First-principles data

La6Mg23Si (lanthanum magnesium silicide) (Fm-3m)
functional: r2SCAN
volume: 26.3 Å³/atom

CaGa2O4 (calcium gallate) (Cmcm)
functional: r2SCAN
volume: 10.4 Å³/atom
measured: CaGa2O4 (P21/c): volume 13.29 Å³/atom (diffraction)

PaGe (protactinium germanide) (C2/m)
functional: r2SCAN
volume: 23.3 Å³/atom

tetragonal PdBi2
functional: optB86b-vdW
volume: 24.7 Å³/atom
measured: volume 24.46 Å³/atom (diffraction)

RhTe (rhodium monotelluride) (R-3m)
functional: vdW-DF-cx
volume: 21.9 Å³/atom
measured: RhTe (P63/mmc): volume 19.51 Å³/atom (diffraction)

Tl3Al5As8 (thallium aluminum arsenide) (P-4)
functional: r²SCAN+rVV10
volume: 25.1 Å³/atom

BaCaAl8 (P4/mmm)
functional: r2SCAN
volume: 22.3 Å³/atom

HfSiO4 (I41/amd)
functional: r2SCAN
volume: 10.8 Å³/atom
measured: volume 10.73 Å³/atom (diffraction)

ZnTaWN3 (P3m1)
functional: r²SCAN+rVV10
volume: 11.2 Å³/atom

WRhPt intermetallic (Imm2)
functional: r2SCAN
volume: 14.7 Å³/atom

LaThSc2Sb4 (R-3m)
functional: r2SCAN
volume: 29.5 Å³/atom

SrCu10O6 (strontium copper oxide) (C2)
functional: r²SCAN+U
volume: 14.0 Å³/atom

Nb2MoGe2 (P4/mbm)
functional: r2SCAN
volume: 16.2 Å³/atom

Sc2Ti2O7 (scandium titanium oxide) (C2/m)
functional: HSE06
volume: 13.0 Å³/atom

Cs5GeSbAs2 (Pnma)
functional: HSE06
volume: 42.3 Å³/atom

Be3Te5 (beryllium telluride) (P42/mmc)
functional: r²SCAN+rVV10
volume: 26.0 Å³/atom

LiAl3B8 (P6/mmm)
functional: r2SCAN
volume: 8.3 Å³/atom

Pd5GeSb (P4/mmm)
functional: vdW-DF-cx
volume: 16.0 Å³/atom

Ti2V8O15 (titanium vanadium oxide) (C2/c)
functional: r2SCAN
volume: 10.1 Å³/atom

ZnSb2 (I4122)
functional: r²SCAN+rVV10
volume: 27.3 Å³/atom

Ca3Ge2Cl12 (C2/m)
functional: r²SCAN+rVV10
volume: 29.2 Å³/atom

B-Nb2O5 (C2/c)
functional: r2SCAN
volume: 12.1 Å³/atom
measured: volume 11.91 Å³/atom (diffraction)

rock-salt SnP (Fm-3m)
functional: r2SCAN
volume: 21.4 Å³/atom

BeSiSe3 (Cc)
functional: r²SCAN+rVV10
volume: 21.4 Å³/atom